First-principles data

| Formula | Symmetry | Case | measured | Functional | Volume [Å³ per atom] |
|---|---|---|---|---|---|
| Au3Cu | Pmmn | -0.8% biaxial strain in the (001) plane | unstrained Au3Cu (Pm-3m): volume = 15.58 Å³/atom (diffraction) | EAM (force field) | 15 |
| Pb7S5Se2 | R-3m | under 4 GPa pressure | - | GGA-PBEsol | 25 |
| BaFSi | R-3m | - | - | GGA-PBEsol | 22 |
| hexagonal close-packed nickel | - | (10-10)-plane biaxial strain: -2% | unstrained Ni (Fm-3m): volume = 10.94 Å³/atom (293 K, diffraction) | LDA | 10 |
| A15 Cr3Ge | - | (111)-plane biaxial strain: -1.5% | - | r²SCAN | 11 |
| Ti2AlC MAX phase | P63/mmc | -2% uniaxial strain along [0001] | - | GGA-PBEsol | 13 |
| Bi2FeTb6 | P-62m | - | - | PET-OMat-S (machine-learned potential) | 28 |
| Co2Ni3Pt4 | C2/m | - | - | r²SCAN | 13 |
| ZnWO4 | P2/c | +2% biaxial strain in the (010) plane | unstrained ZnWO4 (P2/c): volume = 11.03 Å³/atom (diffraction) | GGA-PBEsol | 11 |
| monoclinic barium bismuthate | C2/m | (001)-plane biaxial strain: -1.5% | unstrained BaBiO3 (C2/m): volume = 16.42 Å³/atom (diffraction) | r²SCAN | 16 |
| CoGeSr2 | R3m | under uniaxial strain of +2% in the [0001] direction | - | SG4 | 31 |
| chalcopyrite CuGaTe2 | I-42d | - | - | GGA-PBEsol | 27 |